DFT results

MACE-MPA-0 (machine-learned potential) gives Ti$_{2}$MnFeCu$_{2}$Al$_{2}$ in P-4m2, tetragonal a formation energy of -0.3 eV per atom.
SevenNet-0 (machine-learned potential) predicts that Li$_{3}$ErBi$_{2}$ in P-3m1, trigonal has a volume of 23 Å³ per atom.
DFT (PBEsol) gives NbPt$_{3}$ in Pm-3m, cubic (+0.75% axial strain in the [001] direction) a density of states within about 0.2 eV of the Fermi level of 1.344 states/eV per atom, a mean Fermi velocity of 2.541 10⁵ m/s, an energy relative to the unstrained cell of 0.556 meV/atom and a uniaxial stress, positive in tension of 1.643 GPa.
MS1 predicts that ZrGe$_{2}$ in P6$_{2}$22, hexagonal has a volume of 18 Å³ per atom. In experiments on ZrGe2 (Cmcm), the volume is 17.78 Å³/atom (diffraction).
DFT (PBEsol) gives LiZn$_{2}$ScO$_{4}$ in Ama2, orthorhombic an energy relative to the I-42m order of 16.43 meV/atom.
DFT (PBEsol) gives ordered Hg$_{0.6}$Zn$_{0.4}$Se in Cm, monoclinic (+1% axial strain in the [100] direction) a volume of 26 Å³ per atom.
HSEsol gives hexagonal WC in P-6m2 (-1.5% biaxial strain in the (11-20) plane) a volume of 10 Å³ per atom. In the lab, unstrained WC (P-6m2) shows a volume of 10.32 Å³/atom (diffraction).
HSE06+D3 gives CBrN in Pmmn, orthorhombic a calculated smallest direct gap of 6.520 eV.